Computed values

Crystal; Symmetry; System; Functional; Calculated band gap [eV]; experiment
zinc-blende CdTe; -; -; GW (G0W0@PBE); 1.45; band gap 1.5 eV (sphalerite, at Γ)
ε-TiH2; I4/mmm; -; WC; 0.00; TiH2 (Fm-3m): band gap 0 eV (metallic, no gap)
Tl3VSe4; I-43m; -; GGA-PBEsol; 1.51; -
HfSiC2; P3m1; -; HSE; 1.95; -
ordered In0.75Ga0.25As; P-4m2; -; HSEsol; 0.44; In0.75Ga0.25As (alloy, F-43m): band gap 0.57 eV (12 K, band-to-band photoluminescence peak)
ZrSiC2; P3m1; -; HSE; 1.50; -
beta-Mg2Si; -; ε_[111] = -0.8%, uniaxial; B3LYP; 1.17; unstrained Mg2Si (cubic, Fm-3m): band gap 0.77 eV
wurtzite AlN; P63mc; -; HSE06@PBE; 5.53; band gap 6.2 eV (2H, direct)
CaYGeH; P-6m2; -; LDA; 0.00; -
LaB6; Pm-3m; at a pressure of 10 GPa; PW91; 0.00; -
fcc Ru; -; -; GGA-PBE; 0.00; Ru (P63/mmc): band gap 0 eV (a metal, no gap)
LiBeAs; P4/nmm; -; HSE06@PBE; 1.64; -